Computed values

crystal & space group & case & theory & remark & result & observed \\
\hline
CsP$_{2}$H$_{3}$O$_{6}$ & P$\bar{1}$ & antimony replacing phosphorus (site 2 of 2), 1 in 4 & HLE17 & - & computed maximum gap around the Fermi energy 3.722 eV; computed highest occupied to lowest unoccupied eigenvalue gap 3.722 eV & - \\
wolframite-type NbScO$_{4}$ & - & barium replacing niobium, 1 in 4 & PBEsol+SOC & doubtful & computed maximum gap around the Fermi energy 2.694 eV; computed highest occupied to lowest unoccupied eigenvalue gap 0.000 eV & NbScO4 (P2/c): optical gap 4.8 eV (from a fit with excitons, not a Tauc plot, at room temperature, by diffuse reflectance, on a powder) \\
ZnNi$_{4}$O$_{5}$ & C2/m & neutral oxygen-site vacancy (next to 4 Ni and 2 Zn), 30-atom cell & r2SCAN+rVV10 & not the ground state & computed maximum gap around the Fermi energy 0.733 eV; computed highest occupied to lowest unoccupied eigenvalue gap 0.000 eV & - \\
spinel Si$_{3}$N$_{4}$ & - & - & DSH & - & computed maximum gap around the Fermi energy 5.465 eV; computed highest occupied to lowest unoccupied eigenvalue gap 5.465 eV & band gap 4.8 eV (c (cubic)) \\
Cr$_{2}$PbK$_{2}$O$_{8}$ & R$\bar{3}$m & neutral chromium-site vacancy, 26-atom cell & r2SCAN+rVV10 & - & computed maximum gap around the Fermi energy 2.061 eV; computed highest occupied to lowest unoccupied eigenvalue gap 2.061 eV & - \\
AgNCO & P2$_{1}$/m & nickel replacing silver, 1 in 8 & rVV10 & - & computed maximum gap around the Fermi energy 1.121 eV; computed highest occupied to lowest unoccupied eigenvalue gap 0.520 eV & - \\
NbGaO$_{4}$ & C2/m & tin replacing gallium, 1 in 6 & r2SCAN0 & - & computed maximum gap around the Fermi energy 3.879 eV; computed highest occupied to lowest unoccupied eigenvalue gap 2.525 eV; total spin magnetic moment of the cell 1 μ_B; maximum spin magnetic moment on a single atom 0.450 μ_B & - \\
CdAg$_{2}$GeS$_{4}$ & Pmn2$_{1}$ & silicon replacing germanium, 1 in 4 & LC-ωPBE & - & computed maximum gap around the Fermi energy 6.837 eV; computed highest occupied to lowest unoccupied eigenvalue gap 6.837 eV & undoped CdAg2GeS4 (orthorhombic, Pna2_1, Pna21): band gap 2.32 eV \\